DFT results

Within B3LYP, lanthanum rhodate (space group Pnma) is found to have a cell parameter a of 5.802 angstrom, a unit-cell parameter b of 7.963 angstrom and a unit-cell parameter c of 5.573 angstrom. Experimentally, it has a = 5.7, b = 7.897, c = 5.524 Å (294 K, diffraction, on the paper's own axes).
Within DFT (r2SCAN), pyrope garnet Mg₃Al₂Si₃O₁₂ is found to have a cell parameter a of 11.449 angstrom. When it is measured, a = 11.459 Å (pyrope, synthetic end member).
Within optB88-vdW, zinc-blende AlP (space group F-43m) is found to have a cell parameter a of 5.501 angstrom. Measurements on it find a = 5.42 Å (zinc blende).
Within optB86b-vdW, niobium pentafluoride (space group C2/m) is found to have a cell parameter a of 9.543 angstrom, a unit-cell parameter b of 14.392 angstrom, a unit-cell parameter c of 5.021 angstrom and a crystallographic angle β of 97.66 degrees. Measurements on it find a = 9.486, b = 14.297, c = 4.989 Å (single crystal, 100 K, single-crystal XRD, on the paper's own axes).
Br1 Cu1 Se3 (space group Pmna) was studied in DFT (PBE), where its cell parameter a equals 14.487 angstrom, its unit-cell parameter b equals 5.137 angstrom and its unit-cell parameter c equals 7.528 angstrom. Experimentally, it has a = 14.363, b = 4.488, c = 7.696 Å (diffraction, on the paper's own axes).
Within DFT (PBE), fluorite-type AuIn₂ is found to have a cell parameter a of 6.689 angstrom. Experimentally, it has a = 6.51 Å (CaF2 type).
cesium hexaiodotellurate (space group Fm-3m) was studied in r2SCAN+D4, where its cell parameter a equals 11.795 angstrom. As measured, Cs2TeI6 (Fm-3m) has a = 11.72 Å (cubic).
Within LAK, metallic lead (space group Fm-3m) is found to have a cell parameter a of 5.204 angstrom. Experiment gives Pb (Fm-3m) a = 4.949 Å (293 K).
Cr3Si-type trimolybdenum silicide was studied in BEEF-vdW, where its cell parameter a equals 4.910 angstrom. When it is measured, a = 4.89 Å (cubic).
Within B3LYP, rocksalt sodium iodide is found to have a cell parameter a of 6.586 angstrom. In experiments on it, a = 6.46 Å (300 K).
tetragonal bismuth oxide iodide was studied in rVV10, where its cell parameter a equals 4.060 angstrom and its unit-cell parameter c equals 9.308 angstrom. When it is measured, a = 4.018, c = 9.168 Å (tetragonal).
CsTbCdSe3 (space group Cmcm) was studied in DFT (PBE), where its cell parameter a equals 4.314 angstrom, its unit-cell parameter b equals 16.374 angstrom and its unit-cell parameter c equals 11.228 angstrom. In the lab, CsTbCdSe3 (Cmcm) shows a = 4.261, b = 15.832, c = 11.11 Å (153 K, diffraction, on the paper's own axes).